[PET-OMat-S (machine-learned potential)] LuAgPb (P63mc): energy of formation = -0.32 eV per atom
[r2SCAN] Al5Cu3NiRu (P4mm, tetragonal) (remark: doubtful): transverse speed of sound in a polycrystal = 3.698 km/s, elastic Debye temperature = 523.9 K
[LDA] Co3Nb2NiSi4 (P-4m2, tetragonal): net moment = 0.00 μB per atom
[B3PW91] AgBi2S3F (P21/m): calculated band gap = 1.60 eV
[PBEsol+DMFT] CIn2Ti6 (Fm-3m, cubic): calculated band gap = 0.00 eV
[PBEsol] AgCrLiO4 (I-4, tetragonal), +3.6% uniaxial strain along [001], other dimensions held: onset of strong absorption (10 per μm) = 1.882 eV, reflectance at 589 nm = 30.39 %, refractive index at 589 nm = 3.090, extinction coefficient at 589 nm = 1.014, refractive index at 193 nm = 1.795, extinction coefficient at 193 nm = 0.939
[r2SCAN+rVV10] Sn3Ge2Si3 (P3m1), at 3 GPa: density of states within about 0.2 eV of the Fermi level = 0.155 states/eV per atom
[PBEsol] Mn3CuPtNi7 (Pmmm) (remark: without LO-TO splitting): top optical phonon = 291 cm⁻¹
[HSE06] Cd3HgS4 (R3m, rhombohedral), +3% biaxial strain in the (11-20) plane, other dimensions held: onset of strong absorption (10 per μm) = 2.827 eV, reflectance at 589 nm = 19.20 %, refractive index at 589 nm = 2.504, extinction coefficient at 589 nm = 0.344, refractive index at 193 nm = 2.653, extinction coefficient at 193 nm = 1.383
[r2SCAN+D3(BJ)] HfSe6TiV (Cm, monoclinic), +1.5% uniaxial strain along [010]: longest distance from Hf to its first shell of neighbours = 2.659 Å, mean transverse strain = -0.405 %
[r2SCAN] Sr3In3Ge2TaO14 (P321): calculated smallest direct gap = 3.438 eV
[r2SCAN] Sc2FeGa4Ge2 (I4/mmm): elastic constant C33 = 178.7 GPa, elastic constant C44 = 44.70 GPa, Poisson's ratio (Hill average) = 0.286, longitudinal speed of sound in a polycrystal = 5.146 km/s, transverse speed of sound in a polycrystal = 2.818 km/s, elastic Debye temperature = 363.6 K
[r2SCAN] AlO4V (Cmcm, orthorhombic) (remark: doubtful): mean electron mass = 2.40 electron masses
[PBEsol] ScPbIO6 (P312): volume = 14.7 Å³ per atom
[SCAN] AlBaInPo4 (P4_222, tetragonal) (remark: doubtful: it includes the strain energy of another functional's geometry): energy relative to the I222 order = 2.149 meV/atom
[SevenNet-0 (machine-learned potential)] MnRh5 (P4/mmm, tetragonal) (remark: doubtful: it relaxed to a cell whose proportions differ from the given one's by over 8%): energy of formation = 0.01 eV per atom
[HSE06] CoPdRhY4 (P2/m, monoclinic): energy of formation = -0.55 eV per atom
[HSE06] CoGdPb5 (P4/mmm, tetragonal), -1% biaxial strain in the (001) plane: net moment = 1.28 μB per atom
[PET-OMat-S (machine-learned potential)] antifluorite Mg2Sn (Fm-3m, cubic): bulk modulus = 38 GPa [expt.: bulk modulus = 41.3 GPa (Voigt average from measured stiffnesses)]
[rev-vdW-DF2] S8SnVW2 (P3m1, trigonal): calculated band gap = 0.00 eV
[EAM (force field)] Al2CuTi2 (R3m, rhombohedral): lowest optical phonon at the zone centre (negative if imaginary) = 63.14 cm⁻¹
[HISS] GeLaMn (Pmmn, orthorhombic), spins up-down-up-down: net moment = 0.00 μB per atom
[r2SCAN] NiSe2 (C2/m, monoclinic): density of states within about 0.2 eV of the Fermi level = 0.530 states/eV per atom
[r2SCAN] TaRu8 (I4/mmm), +0.5% uniaxial strain along [001]: lattice constant a = 8.140 Å, lattice constant c = 3.834 Å, density = 12.94 g/cm³, mean distance to the nearest neighbour = 2.644 Å, shortest distance from Ta to its first shell of neighbours = 2.747 Å, longest distance from Ta to its first shell of neighbours = 2.761 Å
[HSE06] CsHgN3O6 (R3, rhombohedral), -1.5% biaxial strain in the (0001) plane: calculated smallest direct gap = 3.670 eV, energy relative to the unstrained cell = 1.323 meV/atom, mean in-plane stress, positive in tension = -0.666 GPa
[HSE06] C2Pb2TiZr3 (P3m1, trigonal): bulk modulus = 133 GPa
[LDA] C4SnTa3 (Pm, monoclinic): density of states within about 0.2 eV of the Fermi level = 0.480 states/eV per atom
[PBEsol] α-Sn (Fd-3m): Poisson's ratio (Hill average) = 0.279, Vickers hardness (empirical estimate) = 3.259 GPa, longitudinal speed of sound in a polycrystal = 3.534 km/s, transverse speed of sound in a polycrystal = 1.957 km/s, elastic Debye temperature = 198.5 K [expt.: Debye temperature = 210 K (gray); Sn (I41/amd): Vickers hardness = 5 kgf/mm² (typical value), transverse speed of sound = 1.67 km/s (polycrystal, 295 K); Sn (beta (white tin), I41/amd): Poisson's ratio = 0.33; Sn (phase not stated): longitudinal speed of sound = 3.32 km/s (plate (bulk) velocity)]
[PBEsol] hemusite (Cu6MoS8Sn), +3.6% shear strain between [110] and [001]: mean electron mass = 0.15 electron masses
[vdW-DF2] HfMo4O16Zr (C2, monoclinic), -1% biaxial strain in the (001) plane: hole mass (harmonic mean over directions) = 2.115 m_e
[PBEsol] ReO3-type O3U: volume = 17.6 Å³ per atom [expt.: volume = 18.06 Å³/atom (diffraction)]
[rev-vdW-DF2] Ac4GeI4Si (P2/m, monoclinic) (remark: doubtful): hole mass (harmonic mean over directions) = 0.408 m_e